compound & space group & case & functional & remark & result & experimental value \\
\hline
antifluorite Mg2Ge & Fm-3m & - & r2SCAN+rVV10 & - & cell volume per atom 21 A^3/atom & - \\
Al3PAsSb & Cm, #8 & - & MACE-MPA-0 (machine-learned potential) & - & lowest zone-centre optic mode frequency (negative when imaginary) 84.19 1/cm & - \\
Fe2LiNaP2 & P4mm, #99 & +1% biaxial strain in the (001) plane & DFT (PBEsol) & - & density of states within about 0.2 eV of the Fermi energy 0.435 states/eV per atom; E_strain 1.581 meV/atom; ⟨σ_∥⟩ (tension positive) 1.754 GPa & - \\
ZnCd2MgSe4 & I-4, #82 & - & PET-OMAD-S+D3(BJ) (machine-learned potential) & - & C44 22.90 GPa; isotropic Poisson ratio (VRH) 0.370; isotropic aggregate V_P 3.886 km s⁻¹; transverse sound velocity v_t of the polycrystalline aggregate 1.763 km s⁻¹; elastic-constant Debye temperature T_D 201.7 K & - \\
Sr2TiRuO6 & P4/mmm & -1.2% biaxial strain in the (100) plane & r2SCAN meta-GGA & - & cell volume per atom 12 A^3/atom & - \\
delta′-Al3Li & Pm-3m, #221 & +0.75% uniaxial strain along [111] & DFT (PBEsol) & - & cell volume per atom 16 A^3/atom & - \\
WPd & P4/mmm & - & MS2 & doubtful: it includes the strain energy of another functional's geometry & heat of formation 0.1 eV atom⁻¹ & - \\
InSc4N5 & R-3m, #166 & - & r2SCAN meta-GGA & - & cell volume per atom 12 A^3/atom & - \\
Zn3O4 & Fd-3m, #227 & - & SevenNet-0 (machine-learned potential) & - & cell volume per atom 11 A^3/atom & - \\
ZrSiC2 & P3m1, #156 & - & DFT (PBEsol) & - & heat of formation -0.1 eV atom⁻¹ & - \\
HfZr2CN2 & I4/mmm, #139 & - & PET-MAD-S 1.6 (machine-learned potential) & - & heat of formation -1.7 eV atom⁻¹ & - \\
Si2CO6 & C2, #5 & at 2.5 GPa & DFT (PBEsol) & - & longest O bond length in the first coordination shell 1.613 Å; volume change -2.930 % & - \\
WNbS2Se2 & P3m1, #156 & +1% biaxial strain in the (0001) plane & PBE+D3(BJ) & - & density of states within about 0.2 eV of the Fermi energy 0.474 states/eV per atom; E_strain 2.611 meV/atom; ⟨σ_∥⟩ (tension positive) 2.317 GPa & - \\
PtPdSi2 & P21/m, #11 & - & DFT (PBEsol) & doubtful: the k-mesh, or the interpolation on it, may be too coarse & density of states within about 0.2 eV of the Fermi energy 0.235 states/eV per atom & - \\
gallium monophosphide (GaP) & R-3m, #166 & at 8 GPa & MACE-MPA-0 (machine-learned potential) & - & cell volume per atom 19 A^3/atom & GaP (F-43m) at ambient pressure: volume = 20.24 Å³/atom (diffraction) \\
NbSiC2 & P63mc, #186 & - & SevenNet-l3i5 (machine-learned potential) & - & C44 33.48 GPa; isotropic Poisson ratio (VRH) 0.350; isotropic aggregate V_P 7.295 km s⁻¹; transverse sound velocity v_t of the polycrystalline aggregate 3.501 km s⁻¹; elastic-constant Debye temperature T_D 506.1 K & - \\
diamond (carbon) & - & at 3 GPa & WC & - & cell volume per atom 6 A^3/atom & C (Fd-3m) at ambient pressure: volume = 5.67 Å³/atom (diffraction) \\
hafnium(III) nitride (HfN) & P63/mmc, #194 & - & AM05 & doubtful & average Fermi velocity 5.123 10⁵ m/s & - \\
PdCo & P63/mmc, #194 & - & PET-OMat-S (machine-learned potential) & - & heat of formation 0.1 eV atom⁻¹ & - \\
CuLiCl2 & R-3m, #166 & - & r2SCAN+D3(BJ) & - & hole eff. mass (directional harmonic avg.) 1.909 m_0 & - \\
Mn4Ir7Ge6 & Im-3m & - & DFT (PBE) & - & maximum atom-resolved spin moment 3.790 μB & ordered moment = 4.11 μB (for Mn, 10 K, neutron powder diffraction) \\
NiPtCoFe & Pmm2, #25 & -0.8% uniaxial strain along [010] & r2SCAN meta-GGA & - & density of states within about 0.2 eV of the Fermi energy 0.824 states/eV per atom; average Fermi velocity 3.185 10⁵ m/s; spin polarisation of the electronic states near the Fermi level -64.96 %; maximum atom-resolved spin moment 3.025 μB & - \\
ReMo2SnS8 & P-6m2, #187 & - & PBE+D3(BJ) & - & density of states within about 0.4 eV of the Fermi energy 0.266 states/eV per atom; spin polarisation of the electronic states near the Fermi level 11.44 %; maximum atom-resolved spin moment 0.377 μB & - \\
Y4SbO4Cl & C2/m, #12 & - & RPBE & doubtful: it includes the strain energy of another functional's geometry & heat of formation -2.9 eV atom⁻¹ & - \\